1. In3Al2Sb3As2 (Cm), +2% biaxial strain in the (001) plane: r²SCAN strain energy 6.772 meV/atom, mean in-plane normal stress in the tension-positive convention 1.789 GPa
2. monoclinic BaGe2Se4Sr (No. 10): GGA-PBEsol G_VRH 29.15 GPa, aggregate Young's modulus Y (VRH) 73.64 GPa, Poisson's ratio (Voigt–Reuss–Hill average) 0.263, isotropic aggregate VP 4.151 km s⁻¹, transverse acoustic velocity vT in polycrystalline form 2.354 km s⁻¹
3. 1T-NbS2 (P-3m1), at 0.5 GPa: HSE06+D3(BJ) calculated band-gap energy 0.00 eV; vs measured: NbS2 (P63/mmc) at ambient pressure: band gap 0 eV (a metal, no gap)
4. MgMnAu2 (Fm-3m): WC density of states within about 0.2 eV of the Fermi energy 0.442 states/eV per atom, average vF 8.056 10⁵ m/s, electron spin polarization in an energy window around EF -33.35 %, largest single-site spin moment (m_max) 3.737 μB
5. monoclinic CuO2Pt (No. 10): SevenNet-0 (machine-learned potential) volume 12.3 Å³ per atom
6. orthorhombic magnesium tetraboride (No. 62), +3.6% biaxial strain in (001), no Poisson relaxation: HSE electron band mass 0.43 mₑ
7. orthorhombic AlBiGaN (No. 31): v2-sregTM density of states within about 0.2 eV of the Fermi energy 0.295 states/eV per atom
8. orthorhombic Ge2IrLa (No. 63): HSE volume 20.7 Å³ per atom
9. CsRbCu2SbP (P-3m1): SOGGA ΔEf -0.05 eV per atom
10. tetragonal Cr2FeGaN (No. 123): HSE (remark: doubtful) bulk modulus 119 GPa
11. monoclinic Ge5Rh10Si (No. 6): HSE density of states within about 0.4 eV of the Fermi energy 0.377 states/eV per atom
12. tetragonal FeW4 (No. 87): r²SCAN net magnetic moment μ 0.48 μ_B/atom